Simulation summary

* In₅N₂As₂Sb (space group Cm), Va_As⁰ defect (site 2 of 2), 30-atom cell: HSE12s density of states within about 0.4 eV of the Fermi level 0.094 states/eV per atom
* GaCoIrHf (space group F4̄3m): GGA-PBEsol density of states within about 0.4 eV of the Fermi level 0.459 states/eV per atom, spin polarisation near the Fermi level 23.45 %, largest spin moment on one atom 0.911 μB
* La4AgAu3Si4 (space group Imm2): r²SCAN+D3(BJ)+SOC (remark: doubtful: it includes the strain energy of another functional's geometry) energy of mixing from LaAuSi and LaAgSi in the P63/mmc structure 3.668 meV/atom
* In₄HfMg₃ (space group C2/m), Pb_Mg defect (next to 4 Hf and 8 In), 1 in 12: GGA-PBEsol density of states within about 0.4 eV of the Fermi level 0.476 states/eV per atom
* Mg6YTi (space group P4/mmm), neutral Y-on-Mg antisite (site 2 of 2), 32-atom cell: SOGGA density of states within about 0.4 eV of the Fermi level 0.857 states/eV per atom, spin polarisation near the Fermi level 3.51 %, net spin moment of the cell 6.98 μB, largest spin moment on one atom 1.043 μB
* CuInTe2 (space group I-42d), Pb substituting for Cu, 1 in 8: r²SCAN (remark: doubtful) substitution energy 1.08 eV
* (100) ZnTe surface (space group Pmmn), 8.6 Å film: GGA-PBEsol electron affinity 3.56 eV [observed: ZnTe (F-43m): electron affinity = 3.53 eV]
* InAgTe₂ (space group Pna2₁), Pb_In defect, 1 in 8: GGA-PBEsol (remark: doubtful: the moment doesn't fit the electron count, so bands are partly filled on this k-mesh) net spin moment of the cell 0.623 μB, largest spin moment on one atom 0.070 μB
* PdNbHf (space group P4/nmm): MACE-MPA-0 (machine-learned potential) formation energy -0.47 eV/atom
* MgYGe (space group I4/mmm), Al substituting for Ge, 1 in 10: r²SCAN lattice constant a 4.192 Å, lattice constant c 15.31 Å, mean distance from the doped site to its 9 nearest neighbours 3.001 Å, change in volume per atom 0.833 %
* ZnAuTi₄ (space group P4/mmm): PET-OMat-S (machine-learned potential) lowest optical phonon at the zone centre (negative if imaginary) 78.64 cm⁻¹
* PtPdCaGe₂ (space group P4/nmm): DFT-LDA (remark: doubtful: it includes the strain energy of another functional's geometry) formation energy -0.78 eV/atom